[SevenNet-l3i5 (machine-learned potential)] hexagonal close-packed Al, -2.4% (0001) biaxial strain: E_strain = 8.415 meV/atom, average in-plane stress (tensile positive) = -3.878 GPa
[DFT-LDA] ScSi2TaO8 (I-4m2): hole eff. mass (directional harmonic avg.) = 2.407 mₑ, GH = 115.3 GPa, VRH-averaged elastic modulus E = 299.2 GPa, second-order elastic constant C11 = 454.3 GPa, second-order elastic constant C12 = 88.40 GPa
[DFT (PBEsol)] PbZrS (P4/nmm), 0.5 GPa: computed energy gap = 0.0 eV
[MACE-MPA-0 (machine-learned potential)] InV2C (P63/mmc), uniaxially strained by +3% along [1-100], zero transverse strain: E_strain = 9.558 meV/atom, uniaxial stress (tension positive) = 7.334 GPa
[DFT-LDA] Cu2Au (P-3m1) (remark: doubtful: it includes the strain energy of another functional's geometry): formation energy = 0.1 eV/atom
[RPBE+SOC] MoReS6 (P4/m): average DOS within approximately ±0.2 eV of the Fermi level = 0.357 states/eV per atom
[DFT (PBE)] CrVO3 (R-3): formation energy = -2.1 eV/atom
[DFT (PBEsol)] FeTe (Cmcm), on the lattice of VTe: average DOS within approximately ±0.4 eV of the Fermi level = 1.512 states/eV per atom, largest on-site spin moment = 2.603 μ_B [measured: unstrained FeTe (P4/nmm): ordered moment 2 μB (for Fe, approximate value, slight excess Fe, neutron diffraction)]
[DFT-LDA] ordered ZnZr0.5Ti0.5O3 (R3): hole eff. mass (directional harmonic avg.) = 1.579 mₑ
[DFT-LDA] α-NaS (remark: doubtful; without LO-TO splitting): top zone-centre optical mode = 469 cm⁻¹ [measured: NaS (P63/mmc): highest zone-centre phonon 450 cm⁻¹ (powder, Raman)]
[PET-MAD-S 1.6 (machine-learned potential)] SnO2 (P42/nmc), at 2 GPa: volume = 11 Å³/atom [measured: SnO2 (P42/mnm) at ambient pressure: volume 11.92 Å³/atom (diffraction)]
[GW (G₀W₀@PBE)] zincite (ZnO): computed energy gap = 2.0 eV [measured: band gap 3.37 eV (300 K)]
[DFT (PBE)] Ge3SiO8 (C2), +1.6% biaxial strain in the (010) plane, other dimensions held: lowest zone-center optical phonon frequency (negative if imaginary) = 52.22 cm⁻¹, orientationally averaged electronic relative permittivity εr,∞ = 2.665, zero-frequency electronic refractive index (directional average) = 1.633
[DFT-LDA] MoGeSi (I4mm), +1.5% (001) biaxial strain: volume = 14 Å³/atom
[MACE-MPA-0 (machine-learned potential)] Cr6ZnGeC2 (P4/mmm): second-order elastic constant C44 = 45.69 GPa
[r2SCAN meta-GGA] NaSrCrO3 (Cmce): computed Eg sampled on the k-grid (possibly larger than the full-zone gap, set to 0 when less than 0.1 eV) = 0.70 eV